DFT results

Formula, Space group, System, measured, Method, Remark, Result
CsNa2LaBr6, R3, -, -, PBEsol, doubtful, hole mass (harmonic mean over directions) 2.074 m_e
CdZn2S2Se, Imm2, -, -, LDA, doubtful: it includes the strain energy of another functional's geometry, energy of formation -0.68 eV per atom
tetragonal TiMo2Pt intermetallic, P42/mmc, -, -, EAM (force field), -, elastic constant C44 62.33 GPa; Poisson's ratio (Hill average) 0.334; longitudinal speed of sound in a polycrystal 5.345 km/s; transverse speed of sound in a polycrystal 2.669 km/s; elastic Debye temperature 351.1 K
cubic iridium germanide (IrGe), P213, -, IrGe (Pnma): formation enthalpy -66.2 kJ/mol (by direct synthesis calorimetry), PBEsol, -, energy of formation -0.19 eV per atom
rhombohedral molybdenum vanadium sulfide (MoV2S6), R-3, -, -, HISS, -, calculated band gap 0.00 eV
orthorhombic Si3CSn2, Imm2, -, -, rVV10, doubtful: it includes the strain energy of another functional's geometry, energy of formation 0.51 eV per atom
orthorhombic barium cadmium sulfide (BaCd2S3), Immm, -, -, HSEsol, -, mean electron mass 0.17 electron masses
trigonal TiW2CN2, P3m1, -, -, LAK, -, calculated band gap 0.00 eV
MgLaNi2P2, P-3m1, -, -, PBEsol+DMFT, -, largest lasting moment of a d shell in the paramagnet 0.071 μB; largest instantaneous moment of a d shell 0.950 μB; mass enhancement of the quasiparticles 1.222
HfSnSSe3, Cm, -, -, rVV10, doubtful: it relaxed to a cell whose proportions differ from the given one's by over 8%, shear modulus (Hill average) 19.34 GPa; Young's modulus (Hill average) 48.98 GPa; elastic constant C11 109.7 GPa; elastic constant C12 26.76 GPa; elastic constant C13 12.58 GPa
trigonal CoPdAg2In intermetallic, P3m1, -, -, PET-OMat-S (machine-learned potential), -, shear modulus (Hill average) 18.55 GPa; Young's modulus (Hill average) 52.00 GPa; elastic constant C11 116.6 GPa; elastic constant C12 87.54 GPa; elastic constant C13 60.71 GPa; elastic constant C33 141.4 GPa
Pd2AuIn3, P-3m1, -, -, SevenNet-0 (machine-learned potential), -, elastic constant C44 7.85 GPa; Poisson's ratio (Hill average) 0.469; longitudinal speed of sound in a polycrystal 3.216 km/s; transverse speed of sound in a polycrystal 0.776 km/s; elastic Debye temperature 98.89 K
tetragonal NiAu4 intermetallic, I4/m, -, -, rSCAN, "doubtful: the average over energy may be far from the value at the Fermi level itself, and can even change the other way", density of states within about 0.4 eV of the Fermi level 0.702 states/eV per atom
tetragonal LaScO2Te, I4mm, -, -, SCAN+rVV10, -, energy of formation -3.15 eV per atom
monoclinic mercury thallium lead bromide (HgTl2PbBr4), C2/m, -, -, HISS+SOC, -, calculated band gap 2.32 eV
Ni3In, P63/mmc, +3% biaxial strain in the (11-20) plane, -, r2SCAN, -, volume 13.1 Å³ per atom
RbAlC2O6, R-3, -, -, PET-OMat-S (machine-learned potential), -, elastic constant C44 19.03 GPa; Poisson's ratio (Hill average) 0.260; longitudinal speed of sound in a polycrystal 5.914 km/s; transverse speed of sound in a polycrystal 3.368 km/s; elastic Debye temperature 478.6 K
orthorhombic Ga3BNSb3, Amm2, lattice parameters set to Ga3BNAs3 values, -, PET-OMAD-S (machine-learned potential), -, lowest optical phonon at the zone centre (negative if imaginary) 38.10 cm⁻¹
monoclinic PbMgCd2Zn2Se6, Cm, -, -, PBEsol, -, bulk modulus 41 GPa
CuAl5, P2/m, on the lattice of AgAl5, -, r2SCAN, -, density of states within about 0.2 eV of the Fermi level 0.367 states/eV per atom
rhombohedral indium gallium aluminum phosphide (InGaAl3P5), R3m, -, -, PBEsol, -, calculated smallest direct gap 1.292 eV
Ca2Ga2O5, Fmmm, -, -, SCAN+rVV10, -, energy of formation -2.69 eV per atom
hexagonal rubidium actinium sulfide (RbAcS2), P63/mmc, -, -, r2SCAN+D4, without LO-TO splitting, top optical phonon 254 cm⁻¹
hexagonal titanium rhodium telluride (Ti6RhTe2), P-62m, -, -, WC, doubtful: it includes the strain energy of another functional's geometry, energy of formation -0.53 eV per atom